First-principles data

compound & symmetry & case & method & result & expt. \\
\hline
Ba2Pt2H & Pmmn & - & r2SCAN & density 8.24 g/cm³; energy above competing phases 155 meV/atom; cohesive energy 4.22 eV/atom; states at Fermi level 0.30 per eV per atom & - \\
CaScSi & I4/mmm & - & r2SCAN & formation energy -0.6 eV/atom & - \\
cubic CsFeO2 & - & - & r2SCAN+U & volume 19 Å³/atom & - \\
KTl3UO5 & P21/m & N_O & r2SCAN, against HSE06's band edges & defect's donor level, below the conduction-band bottom 2.15 eV; dopant acceptor level above the valence-band top 0.75 eV; defect's deepest level, from the nearer band edge 0.75 eV & - \\
Zr2PbC & P63/mmc & - & r2SCAN & formation energy -0.8 eV/atom & - \\
Cu deposited on Cu(100) at 270 K at a rate of 0.001 ML/s & - & - & PBE & terrace barrier 0.553 eV & - \\
BaTh4N5 (001) surface & P4/nmm & - & r2SCAN+rVV10 & work function 2.5 eV & - \\
sodium hexafluoroscandate & Fm-3m & - & r2SCAN & formation energy -3.4 eV/atom & - \\
NaPa2As3 & P-3m1 & (0001) surface & PBE & work function 2.2 eV & - \\
hBN:C [C_B at (0,0), (1,1), (2,1) + C_N at (0,0), (1,0), (2,0), strain (+2%, 0%)] & - & - & HSE06 & zero-phonon line 2.763 eV; Huang-Rhys factor S 1.69; Stark dipole 1.06 D; triplet above the ground state 2.14 eV & - \\
AgTe3 & Im-3m & - & r2SCAN & volume 29 Å³/atom & AgTe3 (R3m): volume 28.44 Å³/atom (diffraction) \\
thorium nitride fluoride (102) surface & P4/nmm & - & r2SCAN+D4 & ionization potential 4.9 eV & - \\
CeTaC2 & R-3m & - & r2SCAN & density 10.50 g/cm³; energy above competing phases 15 meV/atom; cohesive energy 7.32 eV/atom; states at Fermi level 0.52 per eV per atom & - \\
Sr4TiTe2O12 & P4/m & ion: Cu, by: interstitial & the learned potential PET-MAD (on structures that it relaxed and DFT didn't) & migration barrier for interstitial Cu, by a learned potential 3.40 eV & - \\
Al30Ga18N48 doped with germanium and strained to +1% & - & - & HSE (32% exact exchange) & energy over the unstrained binaries 7 meV per cation & - \\
Si: silicon with 1 B added and 2 Si removed, structure 695d42 & - & - & PBEsol & energy from the start -2.87 eV & - \\